First-principles data

With r²SCAN, we obtain for NaAg2TiF7 (Cm) a cell volume per atom of 13 Å^3/atom.
With HSE06, we obtain for calcium titanate-type MgAl2O4 a cell volume per atom of 8 Å^3/atom. In experiments on MgAl2O4 (Fd-3m), the volume is 9.87 Å³/atom (diffraction).
Calculations on InAg4Sn (C2/m) with r²SCAN yield a cell volume per atom of 20 Å^3/atom.
Calculations on TiIr (Cmmm) ((001)-plane biaxial strain: -1.5%) with r²SCAN yield a cell volume per atom of 15 Å^3/atom. Measurements on unstrained TiIr (P4/mmm) find a volume of 15.21 Å³/atom (diffraction).
Calculations on Rb2La2SSe3 (P3m1) with r²SCAN yield a cell volume per atom of 33 Å^3/atom.
Calculations on Y2SSe2 (Immm) ((100)-plane biaxial strain: -1.5%) with WC yield a cell volume per atom of 26 Å^3/atom.
With LDA, we obtain for Ga2S3 (R-3c) a cell volume per atom of 18 Å^3/atom. As measured, Ga2S3 (Cc) has a volume of 21.34 Å³/atom (294 K, diffraction).
With GGA-PBEsol, we obtain for Sc2Rh3In2 (R-3m) a cell volume per atom of 18 Å^3/atom.
With GGA-PBEsol, we obtain for Mg4SnSb (P4/mmm) a cell volume per atom of 26 Å^3/atom.
Calculations on AlB2 (P6/mmm) (under uniaxial strain of -0.5% in the [0001] direction) with HSE06 yield a cell volume per atom of 8 Å^3/atom.
Calculations on MgGa2Se4 (P-42m) with PBEsol+D3(BJ) yield a cell volume per atom of 24 Å^3/atom.
Calculations on ScAlN2 (P3m1) with PET-OMAD-S (machine-learned potential) yield a cell volume per atom of 12 Å^3/atom.
Calculations on LaTiAs (P4/nmm) with optB88-vdW yield a cell volume per atom of 23 Å^3/atom.
With HSEsol, we obtain for In5N2P2As (R3m) a cell volume per atom of 21 Å^3/atom.
With HISS, we obtain for Ti6NbMo2Ni3 (Cmmm) a cell volume per atom of 15 Å^3/atom.
With GGA-PBEsol, we obtain for Nb3Cu (Pm-3n) a cell volume per atom of 16 Å^3/atom.
Calculations on HfZr3Ta4N4 (I4mm) with MACE-MPA-0 (machine-learned potential) yield a cell volume per atom of 14 Å^3/atom.
Calculations on Be3Hg3S4Se2 (P3m1) with vdW-DF3-opt2 yield a cell volume per atom of 20 Å^3/atom.
Calculations on CsCl-type RuSi (Pm-3m) (-1.2% uniaxial strain along [111]) with HSE06 yield a cell volume per atom of 12 Å^3/atom.
With MS-B86bl, we obtain for Si5C (Imm2) a cell volume per atom of 16 Å^3/atom.
With PET-MAD-S 1.6 (machine-learned potential), we obtain for BaSeI (Immm) a cell volume per atom of 42 Å^3/atom.
Calculations on KLiSe (P4/nmm) with LDA yield a cell volume per atom of 22 Å^3/atom. When KLiSe (P4/nmm) is measured, the volume is 24.62 Å³/atom (diffraction).
With GGA-PBEsol, we obtain for Ga4SbPBi2 (I-4) a cell volume per atom of 28 Å^3/atom.
Calculations on perovskite KZnF3 (Pm-3m) (under 20 GPa) with r²SCAN yield a cell volume per atom of 11 Å^3/atom. When KZnF3 (Pm-3m) at ambient pressure is measured, the volume is 13.29 Å³/atom (diffraction).
Calculations on Ca2HfZrO6 (C2/m) with GGA-PBEsol yield a cell volume per atom of 12 Å^3/atom.
With r2SCAN+D3(BJ)-ATM, we obtain for LiCuGa2S4 (I-42m) a cell volume per atom of 19 Å^3/atom.
Calculations on SrMoO3 (C2/m) with GGA-PBEsol yield a cell volume per atom of 12 Å^3/atom.
With GGA-PBEsol, we obtain for Ga2S2Se (Imm2) a cell volume per atom of 22 Å^3/atom.
With AM05, we obtain for BaMgAl (I4/mmm) a cell volume per atom of 31 Å^3/atom.
Calculations on Ta5Pd2 (I4/mmm) with EAM (force field) yield a cell volume per atom of 18 Å^3/atom.
Calculations on Mg2GaSi (Amm2) with PET-OMat-S (machine-learned potential) yield a cell volume per atom of 20 Å^3/atom.
With HSE12, we obtain for CaIn4BiSb (Cm) (remark: doubtful: it relaxed to a cell whose proportions differ from the given one's by over 8%) a cell volume per atom of 28 Å^3/atom.